DFT results

Task: estimate the HSE result for La2AgAs2O (C2/m) (in the La2AgP2O lattice).
Answer: calculated minimum vertical band gap 0.608 eV

Q: What does SOGGA give for RhNi5Cu4 (P4/mmm)?
A: The formation energy per atom is 0.05 eV atom⁻¹.

Task: estimate the r²SCAN result for CaMg5As4 (P-3m1).
Answer: calculated band gap E_g 1.49 eV

Q: What does LDA+U give for NbVCl6 (Fm-3m)?
A: The DOS within ~0.2 eV of E_F is 0.459 states/eV per atom, the spin polarization P close to the Fermi level is -99.65 % and the max. atomic spin moment m_s is 2.482 Bohr magnetons.

Task: estimate the GGA-PBEsol result for BeHgPbSe4 (Ama2).
Answer: DOS within ~0.4 eV of E_F 0.340 states/eV per atom and energy per atom referenced to the I-4 atomic arrangement 32.66 meV/atom

Task: estimate the GGA-PBEsol result for Mg3CuO4 (Cmmm).
Answer: mean atomic volume 9.4 Å³/atom

Task: estimate the GGA-PBEsol result for CoCu2Sn4 (C2/m).
Answer: formation energy per atom -0.08 eV atom⁻¹

Q: What does rigid-ion Morse (force field) give for BaSr2Ti3O9 (P-3m1) (uniaxially strained by +2.4% along [11-20])?
A: The mean atomic volume is 12.5 Å³/atom.

Task: estimate the GGA-PBEsol result for CsGeTaS5 (P-1) (remark: doubtful).
Answer: CBM effective mass 0.48 m_e

Q: What does GGA-PBEsol give for TaC (P63/mmc)?
A: The calculated band gap E_g is 0.00 eV.

Task: estimate the PET-OMat-S (machine-learned potential) result for NaGeBi (P63mc).
Answer: bulk modulus B_0 23 GPa

Task: estimate the PET-OMat-S (machine-learned potential) result for Li3NbS2Se2 (Cmm2) (-0.8% biaxial strain in the (100) plane).
Answer: mean atomic volume 29.3 Å³/atom

Task: estimate the r2SCAN+D3(BJ) result for Nb2WHfO8 (Cmmm) (in the Nb2WTiO8 lattice).
Answer: DOS within ~0.4 eV of E_F 0.425 states/eV per atom

Task: estimate the PET-OMat-S (machine-learned potential) result for ordered Ta0.5Nb0.5S4 (P422).
Answer: mean atomic volume 18.6 Å³/atom

Task: estimate the SCAN result for cubic CaVO3 (Pm-3m) (in the SrVO3 lattice).
Answer: DOS within ~0.2 eV of E_F 0.293 states/eV per atom and spin polarization P close to the Fermi level 90.95 %

Task: estimate the OFR2 result for Co2Al3 (P-3m1).
Answer: DOS within ~0.2 eV of E_F 0.783 states/eV per atom

Task: estimate the v2-sregTM result for V2Si (I4/mcm).
Answer: DOS within ~0.2 eV of E_F 1.071 states/eV per atom

Q: What does PET-OMAD-S (machine-learned potential) give for ordered PtIn0.2Al0.8 (P4/mmm)?
A: The mean atomic volume is 15.0 Å³/atom.

Q: What does PET-OMat-S (machine-learned potential) give for CrGe2 (P6222)?
A: The G_Hill is 78.11 GPa, the Hill Young's modulus E_H is 203.3 GPa, the elastic tensor component C11 is 266.9 GPa, the elastic tensor component C12 is 109.7 GPa, the elastic tensor component C13 is 129.1 GPa and the elastic tensor component C33 is 265.6 GPa.

Q: What does rev-vdW-DF2 give for ordered TiS0.5Se1.5 (P-1)?
A: The formation energy per atom is -1.22 eV atom⁻¹.

Q: What does mBEEF give for Cr6CoAl (P4/mmm) (remark: doubtful)?
A: The magnetization M is 0.74 Bohr magnetons per atom.

Task: estimate the r²SCAN result for Cs4SrCaMg2Bi4 (Ama2) (remark: doubtful).
Answer: direction-averaged hole mass m_h (harmonic mean) 0.745 m_e

Q: What does r²SCAN give for MgLaYO4 (Aem2)?
A: The mean atomic volume is 13.0 Å³/atom.

Task: estimate the r2SCAN+rVV10 result for B2 TiAu (Pm-3m) (at 2.5 GPa).
Answer: mean atomic volume 16.9 Å³/atom
Experiment gives TiAu (Pm-3m) at ambient pressure a volume of 17.23 Å³/atom (diffraction).